DFT results

According to PBE, a (100)-oriented slab of GaAl2As3 (gallium aluminum arsenide) (parent-cubic {110} orientation, with a thickness of about 8 Å) has a lattice constant a of 4.066 Å, a lattice constant b of 17.21 Å, a mean distance to the nearest neighbour of 2.463 Å and a height between the outermost atoms of 6.592 Å.
At the r2SCAN level, the point defect Ga_C in Cs2PdC2 (cesium palladium carbide) (space group P-3m1) (substitution level 1/12) shows a lattice constant a of 5.805 Å, a lattice constant c of 5.273 Å, a mean distance from the doped site to its nearest neighbour of 1.864 Å and a change in volume per atom of 4.289 %.
At the PBE level, BaCuRuAs2 (barium copper ruthenium arsenide) (space group I-4m2) shows a lattice constant a of 4.135 Å, a lattice constant c of 12.68 Å, a density of 6.922 g/cm³, a mean distance to the nearest neighbour of 2.657 Å and a shortest distance between two atoms of 2.457 Å.
At the rev-vdW-DF2 level, VFeBr6 (vanadium iron bromide) (space group R3) (remark: not the ground state) shows a lattice constant a of 6.370 Å, a lattice constant c of 18.02 Å, a density of 4.612 g/cm³, a mean distance to the nearest neighbour of 2.515 Å and a mean spacing of the layers of 6.006 Å.
According to PBEsol, AlIn3As4 (space group P-43m) has a lattice constant a of 5.982 Å.
According to r2SCAN, the point defect Si_Al in ordered Ga0.75Al0.25N (space group P-43m) (substitution level 1/4) has a lattice constant a of 4.470 Å, a mean distance from the doped site to its 4 nearest neighbours of 1.780 Å and a change in volume per atom of -0.069 %.
According to PBE, intermetallic Li2PdIn (space group F-43m) has a lattice constant a of 6.408 Å.
At the PBE+D3(BJ) level, WMo2VSe8 (space group P-6m2) shows a lattice constant a of 3.282 Å and a lattice constant c of 25.26 Å.
According to PBEsol, intermetallic Na2AuSn (space group F-43m) has a lattice constant a of 6.948 Å.
According to PBEsol, a (001) film of AlTaO4 (about 10 Å thick) has a lattice constant a of 4.537 Å, a lattice constant b of 5.466 Å, a mean distance to the nearest neighbour of 1.870 Å and a height between the outermost atoms of 8.983 Å.
At the PBE level, Te substituting for As (next to 3 Ga and 1 In) in InGaPAs (space group Cm) (25% Te) shows a lattice constant a of 13.96 Å, a lattice constant b of 4.223 Å, a lattice constant c of 7.267 Å, a mean distance from the doped site to its 4 nearest neighbours of 2.791 Å and a change in volume per atom of 5.601 %.
At the PBE level, ordered AlP0.75As0.25 (space group R3m) shows a lattice constant a of 3.936 Å and a lattice constant c of 38.57 Å.
At the PBE level, MoTe2 (space group Pa-3) shows a lattice constant a of 6.762 Å, a density of 7.544 g/cm³, a mean distance to the nearest neighbour of 2.793 Å and a shortest distance between two atoms of 2.793 Å. In experiments on MoTe2 (hexagonal, P63/mmc), the density is 7.78 g/cm³ (powder, theoretical density from lattice constants).
At the PBE level, Ag (space group Fm-3m) shows a lattice constant a of 4.148 Å, a density of 10.04 g/cm³, a mean distance to the nearest neighbour of 2.933 Å and a shortest distance between two atoms of 2.933 Å. In experiments on it, a = 4.09 Å (fcc, 300 K, derived from recommended density) and the density is 10.5 g/cm³ (cubic close-packed).
At the PBEsol level, the point defect Ge_Al (site 1 of 3) in intermetallic NiAl5 (space group C2/m) (+4.5% biaxial strain in the (001) plane (cubic {111}), 5% Ge substitution) shows a lattice constant a of 4.927 Å, a lattice constant b of 8.696 Å, a lattice constant c of 4.582 Å, a mean distance from the doped site to its 12 nearest neighbours of 2.829 Å and a change in volume per atom of 0.025 %.
At the PBE level, the point defect Ag_Zn in Cd1 S1 Se1 Zn1 (space group R3m) (substitution level 1/7) shows a lattice constant a of 4.081 Å, a lattice constant c of 20.59 Å, a mean distance from the doped site to its 4 nearest neighbours of 2.611 Å and a change in volume per atom of 0.497 %.
At the rev-vdW-DF2 level, ordered SnS0.75Se0.25 (space group Pm) shows a lattice constant a of 4.375 Å, a lattice constant b of 4.067 Å, a lattice constant c of 11.42 Å, a density of 5.313 g/cm³, a mean distance to the nearest neighbour of 2.671 Å and a β of the conventional cell of 90.12 °.
According to PBEsol, the point defect O_N (site 1 of 2) in beta-Si3N4 (space group P6_3/m) (6.25% O doping) has a lattice constant a of 7.580 Å, a lattice constant c of 2.967 Å, a mean distance from the doped site to its 3 nearest neighbours of 1.803 Å and a change in volume per atom of 0.658 %.
At the r2SCAN level, N substituting for O (4-fold site) in fergusonite YNbO4 (space group C2/c) (3.12% N) shows a lattice constant a of 7.070 Å, a lattice constant b of 11.01 Å, a lattice constant c of 5.075 Å, a mean distance from the doped site to its nearest neighbour of 1.967 Å and a change in volume per atom of 0.301 %.
According to rVV10, P substituting for S in WMoS2Te2 (space group P-6m2) (1 in 8) has a lattice constant a of 3.389 Å, a lattice constant c of 13.31 Å, a mean distance from the doped site to its 3 nearest neighbours of 2.486 Å and a change in volume per atom of -0.688 %.
According to r2SCAN+D3(BJ), the point defect I_Te in trigonal Te (5.56% I doping) has a lattice constant a of 4.443 Å, a lattice constant c of 6.067 Å, a mean distance from the doped site to its 2 nearest neighbours of 3.100 Å and a change in volume per atom of 1.032 %.
At the PBE level, intermetallic MoAl5 (space group R-3c) shows a lattice constant a of 4.950 Å and a lattice constant c of 26.31 Å. Experimentally, it has a = 4.951, c = 26.23 Å (diffraction).
According to PBE, ZnSe (space group I-4m2) (under -1% of biaxial strain in the (001) plane) has a lattice constant a of 4.012 Å and a lattice constant c of 5.787 Å.
According to PBEsol, the point defect Si_N (next to 3 Al and 1 Sc) in ordered Sc0.5Al0.5N (space group P3m1) (substitution level 1/18) has a lattice constant a of 3.385 Å, a lattice constant c of 5.165 Å, a mean distance from the doped site to its 4 nearest neighbours of 2.407 Å and a change in volume per atom of 4.472 %.